DFT results

L10 AgPd (P4/mmm), 1 + 1 superlattice by PBEsol => cell volume per atom 15.5 A^3/atom
AuCuInGaTe4 (I-4) by PET-OMat-S (machine-learned potential) => cell volume per atom 31.2 A^3/atom
BaMgSe2O6 (R-3) by r²SCAN+D3(BJ) => cell volume per atom 14.7 A^3/atom
TaCo2P2 (P-3m1) by PET-OMat-S (machine-learned potential) => cell volume per atom 13.3 A^3/atom
SrSi2-type barium silicide by PBEsol => cell volume per atom 24.6 A^3/atom [experiment: BaSi2 (P-3m1): volume 25.20 Å³/atom (diffraction)]
CdAl2Te4 (I422) by PET-OMAD-S (machine-learned potential) => cell volume per atom 29.0 A^3/atom
Al2NP (P3m1) by PBEsol => cell volume per atom 15.0 A^3/atom
Si4Ge3Sn (P3m1) by vdW-DF2 => cell volume per atom 25.1 A^3/atom